First-principles data

- Pb₂TiHfO₆ (space group P4/mmm): DFT-PBE (remark: doubtful) mass density 9.030 g/cc
- V₃InO₆ (space group R3), antiferromagnetic order between adjacent (101̄0) planes: DFT-PBE mass density 2.620 g/cc, average nearest-neighbour interatomic distance 1.767 Å
- ScGaAl₂O₆ (space group Cm): DFT-PBEsol mass density 4.163 g/cc, average nearest-neighbour interatomic distance 1.840 Å, lattice parameter a 12.27 Å, lattice constant b 3.048 Å, c-axis lattice parameter 5.796 Å, cell angle beta (conventional cell) 103.2 °
- Mn₅FeSn₂ (space group Amm2): DFT (r2SCAN) mass density 7.356 g/cc, average nearest-neighbour interatomic distance 2.757 Å, lattice parameter a 4.550 Å, lattice constant b 5.745 Å, c-axis lattice parameter 9.809 Å, avg. NN distance at the Sn site (12 neighbors) 2.845 Å
- cubic gallium monoarsenide, under biaxial strain of +0.75% in the (001) plane: DFT-PBE mass density 5.018 g/cc, average nearest-neighbour interatomic distance 2.496 Å, smallest first-neighbour distance of arsenic 2.496 Å, maximum first-shell bond length around arsenic 2.496 Å, out-of-plane strain normal to (001) -0.629 %; vs observed: unstrained GaAs (zincblende, F-43m): density = 5.31 g/cm³ (300 K)
- AlHg (space group P6̄m2): DFT-PBEsol mass density 9.419 g/cc, average nearest-neighbour interatomic distance 2.913 Å, lattice parameter a 3.211 Å, avg. NN distance at the Hg site (12 neighbors) 3.062 Å
- Y3AlN4 (space group I4/mmm), Immm order with 50% unlike pairs: DFT-PBEsol mass density 5.430 g/cc, average nearest-neighbour interatomic distance 2.195 Å, lattice parameter a 6.716 Å, c-axis lattice parameter 9.485 Å
- MgPbO₂ (space group P4mm): rev-vdW-DF2 mass density 6.668 g/cc, average nearest-neighbour interatomic distance 2.105 Å, lattice parameter a 3.955 Å, c-axis lattice parameter 12.58 Å, avg. NN distance at the Pb site (4 neighbors) 2.334 Å
- Nb2CN (space group P4/mmm): DFT-PBE mass density 7.981 g/cc, average nearest-neighbour interatomic distance 2.224 Å, lattice parameter a 3.145 Å, c-axis lattice parameter 4.457 Å, avg. NN distance at the Nb site (6 neighbors) 2.225 Å
- CsCu₂Cl₃ (space group Cmcm): DFT-PBE mass density 3.544 g/cc, average nearest-neighbour interatomic distance 2.542 Å, lattice parameter a 9.955 Å, lattice constant b 13.13 Å, c-axis lattice parameter 5.252 Å, first-shell ⟨d⟩ at the Cl site 2.404 Å; vs observed: a = 9.498, b = 11.887, c = 5.594 Å (diffraction, on the paper's own axes)
- ScTaO₄ (scandium orthotantalate) (space group C2/c): DFT-PBEsol mass density 7.382 g/cc, average nearest-neighbour interatomic distance 1.944 Å, lattice parameter a 6.734 Å, lattice constant b 10.54 Å, c-axis lattice parameter 4.921 Å, cell angle beta (conventional cell) 131.7 °
- TiO₂ (titanium(IV) oxide) (space group P4₂/nmc): DFT-PBEsol mass density 4.574 g/cc, average nearest-neighbour interatomic distance 1.886 Å, lattice parameter a 3.361 Å, c-axis lattice parameter 5.132 Å, avg. NN distance at the Ti site (4 neighbors) 1.886 Å; vs observed: TiO2 (rutile, P42/mnm): density = 4.2 g/cm³ (293 K)
- TaNbAsSb (space group Pc): DFT-PBE mass density 9.962 g/cc, average nearest-neighbour interatomic distance 2.680 Å, lattice parameter a 5.102 Å, lattice constant b 5.111 Å, c-axis lattice parameter 6.537 Å, cell angle beta (conventional cell) 113.0 °
- Ti₃NbN₄ (space group Pm3̄m): DFT-PBEsol mass density 6.301 g/cc, average nearest-neighbour interatomic distance 2.128 Å, lattice parameter a 4.256 Å, avg. NN distance at the Nb site (6 neighbors) 2.128 Å
- IrIn₆Si₂O₈ (space group Fm3̄m), under biaxial strain of -2.4% in the (001) plane: DFT-PBE mass density 6.900 g/cc, average nearest-neighbour interatomic distance 1.981 Å, smallest first-neighbour distance of indium 2.369 Å, maximum first-shell bond length around indium 2.553 Å, out-of-plane strain normal to (001) 3.124 %
- PbSiGe₂ (space group R3m): DFT-PBE mass density 5.797 g/cc, average nearest-neighbour interatomic distance 2.513 Å, lattice parameter a 4.225 Å, c-axis lattice parameter 21.15 Å, avg. NN distance at the Pb site (4 neighbors) 2.715 Å